Simulation summary

Cu2NiAl (#216), at 10 GPa; PBEsol; calculated band gap: 0.00 eV
SnSiO4 (#216); PBEsol; calculated band gap: 2.96 eV
BaZrS3 (#194), on the lattice of BaZrSe3; PBEsol; calculated band gap: 0.15 eV [measured: unstrained BaZrS3 (Pnma): band gap 1.88 eV (powder, diffuse reflectance)]
3R-MoSSe; GW (G0W0 from PBE); calculated band gap: 1.06 eV [measured: MoSSe (Janus 1H monolayer, P3m1): optical gap 1.75 eV (monolayer, 77 K, photoluminescence)]
LiCdF3 (#221); GW (G0W0 from PBE); calculated band gap: 5.43 eV
W2SeTe3 (#156), +2.4% uniaxial strain along [11-20], other dimensions held; r2SCAN; calculated band gap: 0.67 eV
Li4NaF5 (I4/mmm), +3.38% shear strain between [001] and [100]; HSE06+D3(BJ); calculated band gap: 10.21 eV
AgCu2Sn (#156); PBE+D3(BJ); calculated band gap: 0.00 eV